| Formula | Symmetry | Case | Theory | Remark | Result | lab value |
|---|---|---|---|---|---|---|
| orthorhombic IrTi3O(110) slab | Cmcm | thickness t = 8.6 Å | r2SCAN meta-GGA | doubtful: the cells may differ in a second way, such as a distortion that only some of them made, so their differences needn't come from the stated change | specific surface energy 2.19 J m⁻² | - |
| BeAg2SnS4 | I-42m | (100) surface, 5.2 Å film | HISS | - | E_vac − E_CBM 4.55 eV | - |
| monoclinic TiZr2Te6 | C2/m | isolated sheet, layer count 1 | DFT-LDA | - | energy of cleavage 0.31 J m⁻² | - |
| tetragonal CuMgCa | P4/nmm | Au incorporated on the Cu sublattice (Au_Cu), with 12.5% gold | HSE06 hybrid DFT | - | average DOS within approximately ±0.4 eV of the Fermi level 0.473 states/eV per atom | - |
| Rh2Pt | P-3m1 | (0001) surface, 19.9 Å film | HSE03+SOC | doubtful: it includes the strain energy of another functional's geometry | specific surface energy 2.43 J m⁻² | - |
| MgScRhPt | F-43m | - | r2SCAN+SOC | doubtful | average DOS within approximately ±0.4 eV of the Fermi level 0.351 states/eV per atom | - |
| monoclinic Ta4CN(010) slab | C2/m | thickness t = 4.6 Å | DFT (PBEsol) | - | E_vac − EF 3.70 eV | - |
| trigonal Al2WTa5C4 | P-3m1 | neutral Ta self-interstitial (Ta_i), cell size N_atoms = 48 | HSE06 hybrid DFT | doubtful: the cells may differ in a second way, such as a distortion that only some of them made, so their differences needn't come from the stated change | average DOS within approximately ±0.4 eV of the Fermi level 0.239 states/eV per atom | - |
| rhombohedral Lu4Ba3O9 | R32 | - | SevenNet-l3i5 (machine-learned potential) | - | V/N 16.4 A^3/atom | Lu4Ba3O9 (R3): volume = 16.24 Å³/atom (diffraction) |
| rhombohedral Ga3Cd3V | R-3m | - | DFT (PBEsol) | - | average DOS within approximately ±0.4 eV of the Fermi level 0.405 states/eV per atom; isotropic shear modulus μ (Hill approximation) 48.52 GPa; Young's modulus (Voigt–Reuss–Hill average) 123.1 GPa; elastic constant C11 177.3 GPa; elastic constant C12 58.83 GPa; elastic constant C13 44.73 GPa | - |
| trigonal TaZrHfS6 | P312 | neutral interstitial O atom (O_i), 27-atom simulation cell, with respect to the elemental phases | r2SCAN meta-GGA | doubtful: it includes the strain energy of another functional's geometry | defect formation enthalpy ΔHf -1.49 eV | - |
| tetragonal Co3Ru3WTi | P4mm | Mo incorporated on the Ti sublattice (Mo_Ti), 1/4 substitution | r2SCAN+rVV10+SOC | - | average DOS within approximately ±0.4 eV of the Fermi level 0.980 states/eV per atom | - |